Computed values

Within GGA-PBEsol, manganese dioxide in Pnnm (+1% uniaxial strain along [001]) is found to have a volume of 9 Å³/atom. Experiment gives unstrained MnO2 (P42/mnm) a volume of 9.30 Å³/atom (diffraction). HfTi2N3 in I4/mmm was studied in LAK, where its volume equals 11 Å³/atom. Within GGA-PBEsol, a 2D sheet of Cu2ReBr6 is found to have a net magnetic moment of 0.3 μB/atom. Within HSE06@PBE, a sheet of TlBr (+1.6% biaxial strain in its plane) is found to have an ionization energy of 6.2 eV. gadolinium nickelate in Pnma was studied in PBE+U, where its net magnetic moment equals 1.6 μB/atom. As measured, it has a saturation moment per atom of 1.5 μB (powder, in a saturating field, 2 K, magnetization to 14 T). Within r²SCAN, L12 Ni3Pd in Pm-3m is found to have an elastic constant C44 of 112.3 GPa, a largest spin moment on one atom of 0.865 μB, a Poisson's ratio (Hill average) of 0.310, a longitudinal speed of sound in a polycrystal of 5.691 km/s, a transverse speed of sound in a polycrystal of 2.984 km/s and an elastic Debye temperature of 437.3 K. Cd8SSe4Te3 in P3m1 was studied in Stillinger-Weber (force field), where its bulk modulus equals 49 GPa. WMoGeSi3 in Cm (+1.5% uniaxial strain along [100]) was studied in GGA-PBEsol, where its volume equals 14 Å³/atom. MnFePtNi in Pmmm was studied in GGA-PBE, where its lattice constant a equals 3.657 Å, its lattice constant b equals 3.781 Å, its lattice constant c equals 3.795 Å, its density equals 11.54 g/cm³ and its mean distance to the nearest neighbour equals 2.630 Å. ZrTa2Fe in P4/mmm was studied in SevenNet-l3i5 (machine-learned potential), where its formation energy equals 0.0 eV/atom. Within PBE0@PBE, InGa7Te3Se5 in P3m1 (+2.25% shear strain between [11-20] and [0001]) is found to have a calculated smallest direct gap of 1.443 eV. GePb3C6 in R3m was studied in rev-vdW-DF2, where its volume equals 15 Å³/atom. Within PET-OMAD-S (machine-learned potential), ordered Ge1.5Si1.5N4 in C2 is found to have a shear modulus (Hill average) of 119.4 GPa and a Young's modulus (Hill average) of 303.5 GPa. Within GGA-PBEsol, α-Hg in R-3m is found to have a density of 14.08 g/cm³, a mean distance to the nearest neighbour of 3.201 Å, a lattice constant a of 3.201 Å, a lattice constant c of 7.996 Å and a mean distance from the Hg site to its 12 nearest neighbours of 3.222 Å. When it is measured, the density is 14.26 g/cm³ (rhombohedral) and a = 3.47, c = 6.74 Å (hR1, hexagonal axes). LuYAl2O6 in Fm-3m was studied in MACE-MPA-0 (machine-learned potential) (remark: without LO-TO splitting), where its highest zone-center phonon frequency equals 882 cm-1. Within rev-vdW-DF2, ordered MoSe1.5Te0.5 in P3m1 (-0.8% biaxial strain in the (0001) plane) is found to have a strain normal to the (0001) plane of 0.364 %.